{"formula": "CoRh2Al3", "sg": "P-3m1", "xc": "DFT-PBEsol", "calculated band-gap energy [eV]": 0.00}
{"formula": "B1 strontium monotelluride", "xc": "PBE+D3(BJ)", "calculated band-gap energy [eV]": 1.77, "measured": "smallest direct gap 3.6 eV (optical spectroscopy)"}
{"formula": "ordered AlP0.5As0.5", "sg": "P3m1", "case": "+3.6% (0001) biaxial strain, out-of-plane dimension fixed", "xc": "hybrid DFT (HSE06)", "calculated band-gap energy [eV]": 2.20}
{"formula": "LiF (lithium fluoride)", "sg": "Fm-3m", "case": "uniaxially strained by +3% along [001], zero transverse strain", "xc": "DFT (r2SCAN)", "calculated band-gap energy [eV]": 10.32, "measured": "unstrained LiF (Fm-3m): band gap 14.2 eV (bulk)"}